r2SCAN predicts that In3S4 [Fd-3m] (under uniaxial strain of -0.5% in the [001] direction) has a V/N of 24.1 Å³ per atom. In experiments on unstrained In3S4 (Fd-3m), the volume is 22.02 Å³/atom (diffraction).
LDA gives Nb2CoIr [Pmn21] a density of states within about 0.2 eV of the Fermi energy of 0.647 states/eV per atom.
PBEsol predicts that V3Mo2Cr4 [P-3m1] has a ΔH_f of -0.06 eV per atom.
PET-OMat-S (machine-learned potential) gives TiW2AlC2 [P6_3/mmc] a V/N of 12.2 Å³ per atom.
HSEsol gives Ta4Co7Ag [R-3m] (under uniaxial strain of -2% in the [1-100] direction) a density of states within about 0.4 eV of the Fermi energy of 0.549 states/eV per atom, a spin polarization ratio near the Fermi energy of 12.94 % and a maximum local spin moment of 2.100 μ_B.
LDA gives HfFe4Zr [F-43m] (remark: doubtful) a ΔH_f of -0.40 eV per atom.
PET-OMat-S (machine-learned potential) gives Fe2CoPt3 [Cmmm] a V/N of 13.8 Å³ per atom.
SevenNet-l3i5 (machine-learned potential) gives Mg2Ir3Ga [R-3m] an elastic modulus C44 of 38.95 GPa, a Poisson's ratio (Hill) of 0.377, a longitudinal sound speed in the polycrystalline material of 4.527 km/s, a polycrystalline transverse sound velocity of 2.011 km/s and a Debye temperature from elastic constants of 266.4 K.
GAM gives Na2Fe2OSe2 [I4/mmm] (all spins aligned parallel) a computed bandgap of 0.00 eV.
HSE06 gives Cs2RbTl3I6 [C2/m] ((001) in-plane biaxial strain of -3.6%) a computed bandgap of 3.95 eV.
r2SCAN predicts that InGa3N2As2 [R3m] has a ΔH_f of -0.05 eV per atom.
HLE17 predicts that Co8Pt [I4/mmm] has a computed bandgap of 0.00 eV.